Calculated properties

DFT-PBE predicts that the (100) AuCu2Sn surface [Ama2] (8.9-Å-thick slab) has a work function of 4.5 eV.
DFT-PBEsol predicts that a (110) slab of NbP (niobium phosphide) [I4_1md] (8.2-Å-thick slab) has a work function of 4.0 eV.
DFT-PBEsol predicts that the (110) Al2MnCu surface [P4/mmm] (4.0-Å-thick slab) has a work function of 4.5 eV.
DFT-PBE predicts that a freestanding sheet of 2H-tantalum(IV) sulfide [P6_3/mmc] (number of layers: 3) has a work function of 6.0 eV. As measured, TaS2 (P63/mmc) has a work function of 5.6 eV.